compound  space group  case  measured  theory  calculated energy band gap [eV]
AlCd$_{3}$ScO$_{6}$  R3m  -  -  GW (G0W0@PBEsol)  1.80
Ga$_{5}$PAs$_{3}$Sb  R3m  +1.5% uniaxial strain along [11-20]  -  DFT-HSE06  0.32
MgHg$_{2}$PbTe$_{4}$  I-4  -  -  DFT-r2SCAN  0.99
Ga$_{2}$InP$_{2}$As  I-4m2  -  -  SCAN0  2.38
Zn$_{2}$MgS$_{2}$Te  P3m1  on the lattice of CdZn2S2Te  -  HISS  1.75
ZrSeHCl  R3m  -  -  HSE06+D3(BJ)  2.63
Zn$_{2}$Pt$_{2}$YSr  P-3m1  -  -  DFT-HSE06  0.00
GaAlRh$_{2}$Y  Fmm2  -  -  DFT (LDA)  0.00
SiTe  Cmc21  -  SiTe (amorphous): optical gap = 1.24 eV (mobility edge to mobility edge transition, pump-probe reflectivity)  HSE06+D3(BJ)  1.14
Mg7BeSe8  P3m1  -  -  DFT-HSE06  3.69
OsB  Immm  -  -  DFT-HSE06  0.00
CuCd2GaS4  I-4  -  -  MS2  0.79
HfSnS4  I-4  -  -  B1WC  2.54
Cd3HgS4  P-43m  -  -  DFT-HSE06  1.63
AgAlTe2  P42/m  -  AgAlTe2 (chalcopyrite, I-42d): band gap = 2.2 eV  DFT-HSE06  2.95
CaGe3S4  Pm  -  -  DFT-HSE06  1.09
In4AlBi3Sb2  C2  -  -  DFT-HSE06  0.00
ZrSe2  R-3m  -  ZrSe2 (P-3m1): band gap = 1.18 eV  r2SCAN0  1.84
AlAuNb$_{4}$C$_{2}$  P-6m2  -  -  DFT-HSE06  0.00
MoNbSi$_{2}$  P3m1  on the lattice of NbMoAs2  -  HSE12s  0.00
HgLiCsSe$_{2}$  I-4m2  -  -  rSCAN  1.33
chalcopyrite cadmium silicon phosphide  -  -  band gap = 2.2 eV  LMBJ  2.05
ordered In$_{0.6}$Al$_{0.4}$P  I-4m2  +2% biaxial strain in the (001) plane  In0.6Al0.4P (alloy, P63mc): band gap = 2.23 eV (nanostructure, 300 K, photoluminescence)  TASK  2.17
VZrSi  P4/nmm  -  -  OFR2  0.00